Simulation summary

When BaSr2RuSb2O6 (P3m1) (+2% biaxial strain in the (0001) plane) is calculated with r2SCAN, the volume is 16 Å³ per atom.
We ran SCAN on ZrTe (P-6m2) and found that its volume is 24 Å³ per atom. As measured, it has a volume of 23.68 Å³/atom (diffraction).
We ran HSE06 on MgMo5Se8 (magnesium molybdenum selenide) (#216) and found that its volume is 21 Å³ per atom.
When Ru2Ge3 (C2/c) is calculated with PBEsol (remark: doubtful: it relaxed to a cell whose proportions differ from the given one's by over 8%), the volume is 17 Å³ per atom. Experiment gives Ru2Ge3 (Pbcn) a volume of 14.68 Å³/atom (diffraction).